crystal	space group	system	method	remark	result	experiment
delafossite InAgO2	R-3m	-	PET-OMat-S (machine-learned potential)	-	lowest ω_opt(Γ) (< 0 if imaginary) 78.68 1/cm	-
orthorhombic ordered Ge0.125Si0.875	Cmm2	-	DFT (r2SCAN)	-	mean atomic volume 21.5 Å3/atom	-
monoclinic ordered ZnSe0.75Te0.25	Cm	-	Stillinger-Weber (force field)	-	mean atomic volume 24.3 Å3/atom	-
tetragonal NiPtRuW	I-4m2	-	DFT (LDA)	-	D(E) averaged from about 0.2 eV below to about 0.2 eV above E_F 0.934 states/eV per atom; mean Fermi velocity ⟨v_F⟩ 3.188 10⁵ m/s	-
NaAlAsH	P63mc	-	hybrid DFT (HSE06)	-	calculated minimum vertical band gap 3.420 eV	-
monoclinic GaSc3Ca2Te8	Pm	constrained to the Ca2Al3GaTe8 lattice	DFT (r2SCAN)	-	mean nearest-neighbour distance 2.779 angstrom; average nearest-neighbor distance at the 4-coordinate Sc site 2.772 angstrom	-
trigonal Y2LaNC2	P-3m1	biaxially strained by +1% in the (0001) plane	r2SCAN-L	-	calculated electronic band gap 0.00 eV	-
HfRu2B2	I4/mmm	-	HISS+SOC	doubtful: this method may have relaxed the cell to another structure than the given one	D(E) averaged from about 0.2 eV below to about 0.2 eV above E_F 0.277 states/eV per atom	-
monoclinic C4S6	P2_1/c	-	rVV10	without LO-TO splitting	top zone-centre optical mode 1398 1/cm	-
HfPd3	Pm-3m	-	hybrid DFT (HSE06)	-	mean atomic volume 15.8 Å3/atom	HfPd3 (P63/mmc): volume 15.57 Å³/atom (diffraction)
rhombohedral Zn2AuBa	R-3m	-	MACE-MPA-0 (machine-learned potential)	without LO-TO splitting	top zone-centre optical mode 143 1/cm	-
CaPt3Al2	P6/mmm	-	MACE-MPA-0 (machine-learned potential)	-	mean atomic volume 18.0 Å3/atom	-
orthorhombic ordered In0.25Al0.75As0.25Sb0.75	Amm2	-	rev-vdW-DF2	doubtful: the gap is so narrow that the bands may be inverted	electron effective mass 0.04 m_0	-
orthorhombic Ta2TiC2	Immm	-	HSEsol	-	mean atomic volume 12.4 Å3/atom	-
GeO2	Pa-3	-	LAK	-	formation enthalpy -1.67 eV/atom	GeO2 (hexagonal, P3121): formation enthalpy -558.35 kJ/mol (298 K)
Nb2C	P-3m1	-	PET-MAD-S 1.6 (machine-learned potential)	-	mean atomic volume 14.2 Å3/atom	-
tetragonal SrSO4	I4_1/amd	-	DFT (r2SCAN)	-	formation enthalpy -2.43 eV/atom	SrSO4 (celestite, Pnma): formation enthalpy -345.3 kcal/mol (298 K)
trigonal In2LaGe2	P-3m1	-	DFT (r2SCAN)	-	formation enthalpy -0.46 eV/atom	-
Sr2Cd4AlInSi2	C2	-	DFT (r2SCAN)	-	volumetric mass density 5.719 g/cm³; mean nearest-neighbour distance 2.814 angstrom; length of lattice vector a 6.356 angstrom; unit-cell parameter b 11.86 angstrom; lattice constant c 6.342 angstrom; lattice angle β of the conventional cell 92.29 degrees	-
monoclinic In3PS3	Cm	constrained to the In3AsS3 lattice	DFT (r2SCAN)	-	mean nearest-neighbour distance 2.474 angstrom; average nearest-neighbor distance at the 4-coordinate P site 2.565 angstrom	-
Mg3CdSSeTe2	Cm	-	r2SCAN0+SOC	-	mean atomic volume 29.0 Å3/atom	-
monoclinic AsSeF	P2_1/m	-	rev-vdW-DF2	-	formation enthalpy -0.91 eV/atom	-
rhombohedral RhNaF6	R-3	-	DFT (r2SCAN)	-	mean atomic volume 14.0 Å3/atom	-
tetragonal Ga2Ag2Ba	I4/mmm	-	DFT (r2SCAN)	-	lowest ω_opt(Γ) (< 0 if imaginary) 34.56 1/cm	-
tetragonal W3Ta2HfC6	P4/mmm	-	PET-MAD-S 1.6 (machine-learned potential)	-	mean atomic volume 10.8 Å3/atom	-
monoclinic Al6AgCuTi4	C2/m	-	MACE-MPA-0 (machine-learned potential)	without LO-TO splitting	top zone-centre optical mode 306 1/cm	-
monoclinic Al4N3P	Cm	-	PBEsol+D3	doubtful: it includes the strain energy of another functional's geometry	formation enthalpy -1.04 eV/atom	-
SiGe7	P3m1	-	hybrid DFT (HSE06)	-	calculated minimum vertical band gap 0.691 eV	-
orthorhombic Ca3S2Se	Immm	-	DFT-PBEsol	-	mean atomic volume 23.4 Å3/atom	-
La2IrCuC	P4/mmm	-	HISS	-	D(E) averaged from about 0.2 eV below to about 0.2 eV above E_F 0.276 states/eV per atom	-
tetragonal Sc2Y2Ge2N	I4/mmm	-	HISS	-	calculated electronic band gap 0.00 eV	-
orthorhombic SnIn2TeO8	Cmmm	pressure: 2 GPa	hybrid DFT (HSE06)	-	length of lattice vector a 6.620 angstrom; unit-cell parameter b 6.923 angstrom; lattice constant c 6.385 angstrom; volumetric mass density 6.854 g/cm³; mean nearest-neighbour distance 1.960 angstrom; shortest center-to-vertex distance in the Sn coordination polyhedron 1.966 angstrom	-